Simulation summary

crystal  space group  case  theory  remark  result  expt.
intermetallic CrAu$_{5}$  C2/m  -2% uniaxial strain along [001]  DFT (r2SCAN)  -  density of states within about 0.4 eV of the Fermi level 0.346 states/eV per atom; largest spin moment on one atom 3.884 μB  -
Rb$_{2}$PbSb$_{2}$ (rubidium lead antimonide)  Ibam  -  DD-RSH-CAM  -  computed smallest direct gap 1.026 eV  -
theta-Al$_{2}$O$_{3}$  -  +2.25% shear strain between [100] and [010]  mBEEF  -  computed band gap 5.82 eV  unstrained Al2O3 (θ, C2/m): band gap 7.4 eV
In$_{4}$Al$_{2}$P$_{3}$Sb$_{2}$As  R3  -0.75% biaxial strain in the (10-10) plane  vdW-DF2  -  energy relative to the unstrained cell 0.887 meV/atom; mean in-plane stress, positive in tension -0.629 GPa  -
C$_{8}$H$_{6}$Te$_{2}$  P2$_{1}$/c  -  HSE06+D3  -  computed band gap 2.81 eV  -
intermetallic Cr$_{13}$CoIr$_{2}$  P4/mmm  -  MACE-MPA-0 (machine-learned potential)  -  shear modulus (Hill average) 97.53 GPa; Young's modulus (Hill average) 246.9 GPa; elastic constant C11 272.1 GPa; elastic constant C12 126.3 GPa; elastic constant C13 125.5 GPa; elastic constant C33 282.3 GPa  -
YAlO$_{2}$S  P4mm  -2.4% biaxial strain in the (001) plane  TASK  -  median energy of the optical transitions 9.824 eV  -
Ti$_{3}$Se$_{2}$Te$_{4}$  P$\bar{6}$m2  -  hybrid DFT (HSE06)  doubtful  computed band gap 0.23 eV  -
Rb$_{2}$MgCl$_{2}$Br$_{2}$  I4/mmm  -  SevenNet-l3i5 (machine-learned potential)  -  volume 32.0 Å³/atom  -
CoB$_{2}$O$_{4}$  C2/c  spins up-up-down-down  DFT (r2SCAN)  -  net moment 0.00 μB/atom  -
intermetallic CrPd$_{3}$  I4/mmm  at 7.5 GPa  DFT (PBEsol)  -  volume 13.6 Å³/atom  -
alpha-Mg$_{2}$V$_{2}$O$_{7}$  P2$_{1}$/c  -2% uniaxial strain along [010]  r2SCAN+D3(BJ)-ATM  -  volume 11.5 Å³/atom  unstrained Mg2V2O7 (P21/c): volume 11.74 Å³/atom (diffraction)
Ag$_{5}$HCl$_{4}$  I4/mmm  -  DFT (PBEsol)  -  shear modulus (Hill average) 6.79 GPa; Young's modulus (Hill average) 19.33 GPa; elastic constant C11 67.58 GPa; elastic constant C12 54.16 GPa; elastic constant C13 32.58 GPa; elastic constant C33 39.81 GPa  -
BaIn$_{2}$O$_{4}$ (barium indium oxide)  P2$_{1}$/m  +1.6% biaxial strain in the (100) plane  TPSSh  -  computed band gap 3.15 eV  unstrained BaIn2O4 (monoclinic, P21/c): band gap 2.8 eV (powder, diffuse reflectance)
intermetallic Ca$_{5}$Au$_{4}$Tl  P4/mmm  -  SevenNet-0 (machine-learned potential)  -  elastic constant C44 15.49 GPa; Poisson's ratio (Hill average) 0.353; longitudinal speed of sound in a polycrystal 2.856 km/s; transverse speed of sound in a polycrystal 1.360 km/s; elastic Debye temperature 155.2 K  -
Nb2Co3Al3  P4mm  +0.75% uniaxial strain along [110]  v2-sregTM  -  density of states within about 0.2 eV of the Fermi level 0.707 states/eV per atom  -